Computed values

1. RaBiO<sub>2</sub>I (space group Cmcm): r2SCAN m<sub>e</sub>* 0.61 m₀
2. SrSnO3 (space group C2221), neutral Sr vacancy (5-fold site), 40-atom cell: GW (G0W0 from r2SCAN) theoretical HOMO-LUMO gap 2.657 eV
3. PtCu<sub>6</sub> (space group I4/mmm): r2SCAN+SOC N(E) within ~0.4 eV of E<sub>F</sub> 0.364 states/eV per atom
4. In<sub>3</sub>Te (space group Pnma), (001)-oriented surface, 9.7 Å film: PET-OMat-S (machine-learned potential) surface energy σ 0.2 J m⁻²
5. ceria (CeO<sub>2</sub>), (311)-oriented surface, 9.8 Å film: SevenNet-l3i5+D3(BJ) (machine-learned potential) surface energy σ 1.7 J m⁻²; vs experiment: CeO2 (Fm-3m): mean surface energy = 0.86 J/m² (surface enthalpy, hydrated surface, averaged over facets, calorimetry on nanoparticles)
6. NbNi<sub>5</sub> (space group F-43m): HSE06 N(E) within ~0.4 eV of E<sub>F</sub> 0.469 states/eV per atom
7. Pb2SeTe (space group P4/nmm), (001) surface, 12.6 Å film: HSE06 theoretical bandgap 1.1 eV; vs experiment: bulk PbSe0.5Te0.5 (alloy, Fm-3m): band gap = 0.3 eV (300 K, optical gap)
8. Ca2NiAgC (space group P4/mmm): PBEsol compression modulus 73 GPa